Simulation summary

r²SCAN run on α-GaF3 finished: ρ_calc = 4.56 g/cm³, decomposition energy ΔE_d (compound minus competing phases) = -1028 meV atom⁻¹, cohesive energy per atom = 4.27 eV/atom; vs measured: density 4.47 g/cm³ (298 K), cohesive energy 4.35 eV per atom (heats of formation)
r²SCAN run on LaSBr (space group P21/c, no. 14) finished: electronic dielectric constant = 4.82, lowest optical phonon frequency at Γ = 41 cm^-1, highest phonon frequency at Γ with the non-analytical term correction = 321 cm^-1, mean infrared-active phonon frequency = 109 cm^-1
HSE06 run on SrSnGeO5 (space group C2/c, no. 15) finished: E_f = -2.1 eV/atom
r²SCAN run on H-phase Ti2CS finished: volume per atom = 12 Å^3/atom; vs measured: volume 12.49 Å³/atom (diffraction)
r2SCAN+rVV10 run on LiMgBr3 (space group R-3, no. 148) finished: total magnetic moment per atom = 0.0 μ_B/atom
r²SCAN run on TaIO5 (space group Pma2, no. 28) finished: total magnetic moment per atom = 0.0 μ_B/atom
PET-MAD, Reuss's bound at 300 K (on a structure that the potential relaxed and DFT didn't) run on ZnSO2 (space group P-1, no. 2) finished: Reuss bulk modulus at room temperature from a machine-learning interatomic potential = 37 GPa
r²SCAN run on Zr2TiTaP2 (space group Immm, no. 71) finished: E_f = -1.2 eV/atom
r²SCAN run on Pd2GaSb (space group Pmn21, no. 31) finished: E_f = -0.3 eV/atom
r²SCAN run on Ta3MoC4 (space group P3m1, no. 156) finished: volume per atom = 11 Å^3/atom
PBEsol run on LiBaSn3 (space group I4mm, no. 107) finished: bulk resistivity at room temperature = 29 μΩ cm
HSE06 run on Rb6(TeO3)TeF2 (space group Cm) finished: computed band-gap energy = 3.2 eV
PBE run on LaNi2Be3Al6 (space group P6/mmm, no. 191) finished: ρ_calc = 4.05 g/cm³, decomposition energy ΔE_d (compound minus competing phases) = 60 meV atom⁻¹, cohesive energy per atom = 4.16 eV/atom, D(E_F) = 0.18 per eV per atom
r²SCAN run on Li3RhAl2 (space group P-3m1, no. 164) finished: volume per atom = 14 Å^3/atom
PBEsol run on HfWC2 (space group P63/mmc, no. 194) finished: E_f = -0.6 eV/atom
r²SCAN run on Tb2CdTl3 (space group Cmmm) (remark: 4f moments left out) finished: total magnetic moment per atom = 0.0 μ_B/atom
r²SCAN run on TiWRe2 (space group Fm-3m) finished: α_sol (flat surface) = 39 %, plasmonic quality factor −ε_1/ε_2 at 633 nm = 0.07, reflectance at 633 nm = 59 %, T_vis (daylight, 10 nm thick film) = 19 %, polarization contrast in reflectance at 633 nm = 0 points, ⟨ε_2^inter⟩ (λ = 800–2500 nm) = 46.9
r²SCAN run on SrAu (space group Cmcm, no. 63) finished: E_f = -0.8 eV/atom
r²SCAN run on LiGa2Al2 (space group Cmmm) finished: volume per atom = 16 Å^3/atom
r2SCAN+rVV10 run on SnSeS (space group P2/m, no. 10) finished: volume per atom = 25 Å^3/atom
PBEsol run on NiAlSi (space group F-43m) finished: bulk resistivity at room temperature = 7 μΩ cm
r2SCAN+rVV10 run on KNaBe2F6 (space group P1, no. 1) finished: decomposition energy ΔE_d (compound minus competing phases) = 28 meV atom⁻¹
r²SCAN run on BaMg2Bi2 (space group P-3m1, no. 164) finished: computed band-gap energy = 1.1 eV
r2SCAN+rVV10 run on ψ-Au3In2 finished: total magnetic moment per atom = 0.0 μ_B/atom